Ni3CoPd2Pt2Mn4 (space group I4mm, no. 107), with the lattice vectors of Mn4Fe2Pd2CoNi3
functional: r2SCAN
calculated E_gap: 0.00 eV

In4GaP4Bi (space group R3m, no. 160), with the lattice vectors of In4GaAs4Bi
functional: HSE06
calculated E_gap: 0.00 eV

ZnPbTe2 (space group P3m1, no. 156)
functional: r2SCAN
calculated E_gap: 0.79 eV

Si2CAs4 (space group Aea2, no. 41)
functional: HSEsol
calculated E_gap: 0.32 eV

GaFeInF6 (space group C2, no. 5), moments aligned in the same direction
functional: r2SCAN
calculated E_gap: 1.21 eV

MgTe (magnesium telluride) (space group R3m, no. 160)
functional: PBE0-1/3
calculated E_gap: 4.50 eV
observed: MgTe (F-43m): band gap = 3.67 eV (2 K)

MgPd3 (space group I4/mmm, no. 139)
functional: PBEsol
calculated E_gap: 0.00 eV

ordered Hf2In0.5Ga0.5 (space group Cmmm, no. 65)
functional: rSCAN
calculated E_gap: 0.00 eV

InCuCoSb (space group P2/m, no. 10), with the lattice vectors of CoAuInSb
functional: LDA
calculated E_gap: 0.00 eV

MgLiCuSiSTe3 (space group P1)
functional: evGW@r2SCAN
calculated E_gap: 2.33 eV

SiNH6F (space group R3m)
functional: HSE06+D3
calculated E_gap: 6.64 eV

AlBaGeH (space group P3m1, no. 156), +1% [0001] uniaxial strain
functional: HSE06@PBE
calculated E_gap: 1.17 eV

Co3Pd2Mn (space group C2/m, no. 12)
functional: HISS
calculated E_gap: 0.00 eV

Pt2Nb3Hf3 (space group Pmm2, no. 25), -1.5% [010] uniaxial strain
functional: r2SCAN+SOC
calculated E_gap: 0.00 eV

Ga4NAsSb2 (space group P3m1, no. 156)
functional: OFR2
calculated E_gap: 0.00 eV

RhSb2 (rhodium diantimonide) (space group P21/c, no. 14), -1.2% [100] uniaxial strain
functional: CAM-B3LYP
calculated E_gap: 2.48 eV

Cd2PbSe3 (space group P21/m, no. 11)
functional: HSE06
calculated E_gap: 0.89 eV

WCoAs2 (space group P63/mmc, no. 194)
functional: HSE06
calculated E_gap: 0.00 eV

Mo4La2O15 (space group P21/c, no. 14), +1% biaxial strain in (001), no Poisson relaxation
functional: HSE06
calculated E_gap: 4.72 eV

Y6Mg2N (space group Fm-3m, no. 225), (001) biaxial strain, ε = -0.8%
functional: PBEsol
calculated E_gap: 0.00 eV

α-nitrogen (space group Pa-3, no. 205), starting from the Pa-3 structure
functional: vdW-DF-cx
calculated E_gap: 6.96 eV
observed: N2 (Pa-3): optical gap = 8.5 eV (film, 6 K, VUV absorption)

Y5O7 (space group C2/m, no. 12)
functional: HSE06
calculated E_gap: 0.00 eV

AgCu7 (space group P-6m2)
functional: PBEsol
calculated E_gap: 0.00 eV

Y2PdAg (space group Fm-3m)
functional: HSE06
calculated E_gap: 0.00 eV